- Li2CaGeO4 in I-42m, #121, +4.5% equibiaxial strain in (001), other strain components zero: HSEsol computed direct gap Eg,dir 5.576 eV
- rhombohedral Bi, at 2 GPa: PBEsol Hill-averaged shear modulus GH 19.36 GPa, Young's modulus E in the Hill approximation 51.56 GPa, elastic constant C11 90.80 GPa, elastic constant C12 37.27 GPa, elastic constant C13 38.72 GPa, elastic constant C33 58.87 GPa [expt.: Bi (R-3m): C11 = 63.4 GPa (at 290 K, by ultrasonic pulse echo overlap, on a single crystal); Bi (R-3m) at ambient pressure: C13 = 24.5 GPa (single crystal, 301 K, adiabatic), C33 = 37.9 GPa (290 K, ultrasonic pulse echo overlap); Bi (rhombohedral, R-3m) at ambient pressure: shear modulus = 12.4 GPa, Young's modulus = 32 GPa; Bi (trigonal, R-3m) at ambient pressure: C12 = 24.9 GPa (single crystal, 298 K, adiabatic)]
- hcp Mg in P63/mmc, #194, ε_biax = +3% in the (0001) plane: PBEsol ab-plane electron-phonon resistivity at 300 K 4.537 μΩ cm, c-axis electron-phonon resistivity at 300 K 4.340 μΩ cm, electron-phonon coupling strength λ 0.274, electron mean free path (EMFP) at 300 K 22.95 nm [expt.: unstrained Mg (P63/mmc): resistivity = 4.58 μΩ cm (single crystal, in the basal plane, 293 K), resistivity = 3.94 μΩ cm (single crystal, along c, 300 K), electron–phonon coupling constant = 0.28 (point-contact (transport-like) lambda, free-electron model, point-contact spectroscopy)]
- Al3AsSb2 in P3m1, +1.5% uniaxial strain along [0001]: LAK electron effective mass 0.13 m_0